DFT results

We ran vdW-DF-C09 on BiIrTi6 in No. 200 (6 GPa) and found that its calculated E_g is 0.0 eV.
When MgK2Cl2I2 in No. 139 (0.5 GPa) is calculated with MACE-MPA-0 (machine-learned potential), the mean atomic volume is 32 Å3/atom.
When Ga2Co4FeMn in No. 160 (under biaxial strain of +1.2% in the (11-20) plane) is calculated with DFT (r2SCAN), the near-Fermi-level density of states (DOS, window half-width ≈ 0.4 eV) is 0.652 states/eV per atom, the spin polarization near the Fermi level is -23.37 %, the maximum local spin moment is 3.258 Bohr magnetons, the ΔE vs. the undeformed cell is 3.913 meV atom⁻¹ and the mean in-plane stress σ_∥ (positive = tensile) is 4.392 GPa.
We ran vdW-DF-C09 on TaLi7O6 in No. 146 and found that its mean atomic volume is 9 Å3/atom.
We ran hybrid DFT (HSE06) on MgCu2TiTe4 in I-4 and found that its calculated lowest direct bandgap is 1.871 eV.
We ran SCAN+rVV10 on palladium(II) fluoride in No. 225 and found that its near-Fermi-level density of states (DOS, window half-width ≈ 0.2 eV) is 1.827 states/eV per atom, its average electron speed at the Fermi level is 1.703 10⁵ m/s and its ΔE relative to the rutile structure is 253.7 meV atom⁻¹.
We ran MACE-MPA-0 (machine-learned potential) on GaMnTiC in No. 187 (remark: without LO-TO splitting) and found that its top zone-centre optical mode is 548 1/cm.
When ordered Zr0.5Ti0.5O2 in No. 113 (+2% [001] uniaxial strain, lateral dimensions fixed) is calculated with RS-DDH, the calculated E_g is 3.8 eV. In experiments on unstrained Zr0.5Ti0.5O2 (alloy, Pbcn), the band gap is 3.65 eV (diffuse reflectance at room temperature).
We ran hybrid DFT (HSE06) on GaIn2As3 in No. 12 (under biaxial strain of -2% in the (001) plane) and found that its near-Fermi-level density of states (DOS, window half-width ≈ 0.4 eV) is 0.255 states/eV per atom.
We ran DFT (PBEsol) on full-Heusler AlVMn2 (remark: doubtful) and found that its E_form is -0.3 eV per atom.
When PbMn2F6 in P-31m is calculated with HLE17, the magnetic moment per atom is 1.1 μ_B/atom.
We ran DFT (PBEsol) on CoMgCl3I in No. 1 and found that its mass density is 2.862 g/cm^3, its ⟨d_NN⟩ is 2.302 Å, its lattice constant a is 5.843 Å, its lattice parameter b is 6.123 Å, its c is 6.469 Å and its average distance from the Mg site to its 4 nearest neighbors is 2.454 Å.